Computed values

| compound | symmetry | case | theory | remark | result | experiment |
|---|---|---|---|---|---|---|
| B2PSb | #156 | - | PBE | - | V/N 15 Å3/atom | - |
| sulfur | #55 | under 4.5 GPa | LAK | - | theoretical E_gap 0.0 eV | S (Fddd) at ambient pressure: band gap = 2.65 eV (direct) |
| ordered Si0.5Ge0.5 | #44 | -1.6% uniaxial deformation along [100] | PBEsol | doubtful: the gap is so narrow that the bands may be inverted | electron effective mass 0.25 m_0 | - |
| ordered W0.5Mo0.5SSe | - | sheet, both in-plane lattice constants changed by +2.25% | PBEsol | - | CBM depth below vacuum 4.2 eV | - |
| rubidium fluoride | #225 | -1% uniaxial deformation along [110] | PBE | - | V/N 23 Å3/atom | unstrained RbF (Fm-3m): volume = 22.43 Å³/atom (diffraction) |
| Hf2GeO6 | #71 | - | PET-OMAD-S (machine-learned potential) | - | V/N 10 Å3/atom | - |
| LiAuI4 | #14 | biaxial ε_∥ = +1.5%, (001) plane | LDA | - | electron effective mass 0.52 m_0 | - |
| Sr2TiRuO6 | I4/m | -1.6% biaxial strain in the (001) plane | PBEsol | - | V/N 12 Å3/atom | - |
| BC2As | #25 | biaxial ε_∥ = -1%, (100) plane | PBEsol | - | lattice constant a 2.939 Å; lattice parameter b 2.909 Å; unit-cell parameter c 4.219 Å; ρ 5.052 g/cm³; mean NN distance 1.738 Å; smallest first-neighbour distance of boron 1.668 Å | - |
| copper sulfate | #216 | - | HSE06 | - | net magnetic moment μ 0.2 μ_B/atom | - |
| ordered WGe0.25Si1.75 | #38 | under 4 GPa | PBEsol | - | average DOS within approximately ±0.4 eV of the Fermi level 0.133 states/eV per atom | - |
| In8P3As5 | Amm2 | - | LDA | - | E_form -0.2 eV/atom | - |